Simulation summary

Cu2Pd5Co (space group I4/mmm) / r2SCAN meta-GGA / net magnetization 0.0 μB/atom
barbosalite (Fe3P2O10H2) / r2SCAN+U / atomic volume 11 Å³/atom; vs measured: volume 10.50 Å³/atom (110 K, diffraction)